First-principles data

compound & space group & system & method & volume [Å³ per atom] & lab value \\
\hline
Ba2ScO3Cl & P4/nmm & - & PBEsol & 18.2 & - \\
monoclinic In₂O₇Si₂ & C2/m, monoclinic & - & PET-OMAD-S (machine-learned potential) & 12.1 & volume 11.89 Å³/atom (300 K, diffraction) \\
tetragonal AlGeLa & I4₁md, tetragonal & - & PET-OMAD-S (machine-learned potential) & 22.9 & volume 23.23 Å³/atom (diffraction) \\
tetragonal Ag₂AlBS₄ & I-4, tetragonal & - & r2SCAN & 18.6 & - \\
cubic AgPd₂Zn & Fm-3m, cubic & at 8 GPa & r2SCAN & 14.3 & - \\
trigonal BaO₈SSeSr & P3m1, trigonal & -0.5% biaxial strain in the (10-10) plane & PBEsol & 17.5 & - \\
P & R-3m & at 6 GPa & r2SCAN+D3(BJ) & 19.0 & P (Cmce) at ambient pressure: volume 19.03 Å³/atom (293 K, diffraction) \\
RuB & P-6m2 & -1% biaxial strain in the (10-10) plane & SCAN & 9.8 & - \\